DFT results

Mg₂SnSiN₄ in Pm, #6; GGA-PBE; mass density: 4.113 g/cc; mean NN distance: 1.883 angstrom; average distance from Sn to its 4 nearest neighbors: 2.112 angstrom; average distance from Si to its 4 nearest neighbors: 1.856 angstrom
GdCuAl₃(100) slab in I4mm, #107, 8.3 Å film; SevenNet-l3i5 (machine-learned potential); surface energy per unit area: 1.15 J/m2
GeBiSbTe₄ in R3m, #160, neutral Ge self-interstitial (Geᵢ), 28-atom cell, from the pure elements; rVV10; formation enthalpy: 1.70 eV
Ge3As4 in P-43m; PBE+D3(BJ); E_form: 0.02 eV per atom
W₃MoS₄Te₂Se₂ in Pm, #6; r2SCAN+D3(BJ); mass density: 8.042 g/cc; mean NN distance: 2.479 angstrom; lattice parameter along the a axis: 5.678 angstrom; lattice parameter b: 3.287 angstrom; cell length c: 13.15 angstrom; conventional unit cell angle β: 90.54 °
rock-salt PbS(001) slab, 5.9 Å film; GGA-PBE; calculated energy band gap: 1.64 eV [experiment: bulk PbS (Fm-3m): band gap 0.41 eV (direct)]
InSb₃Se₃Te₃, sheet; revPBE (remark: doubtful); conduction band minimum below the vacuum level: 4.68 eV
SrNiO₂ in Cmcm, #63; GGA-PBEsol; lattice parameter along the a axis: 3.661 angstrom; lattice parameter b: 16.12 angstrom; cell length c: 3.707 angstrom; mass density: 5.414 g/cc; mean NN distance: 2.015 angstrom; shortest nearest-neighbor distance: 1.865 angstrom [experiment: a = 3.581, b = 16.362, c = 3.915 Å (diffraction, on the paper's own axes)]
TiSi2O6 in C222, N substituting for O (next to 2 Si), 4.17% N; GGA-PBEsol; lattice parameter along the a axis: 5.157 angstrom; lattice parameter b: 9.404 angstrom; cell length c: 5.858 angstrom; ⟨d_NN⟩ (dopant site, 2-fold coordination): 1.683 angstrom; ΔV_atom/V_atom: 0.591 %
BaNCSCl(010) slab in P2₁/m, #11, 6.9 Å film; GGA-PBEsol; surface energy per unit area: 0.32 J/m2
In3GaTe2Se2 in C2, (100) surface, 4.1 Å film; r²SCAN; conduction band minimum below the vacuum level: 3.84 eV
ZrSn3Se8, sheet; GGA-PBE; E_form: -0.55 eV per atom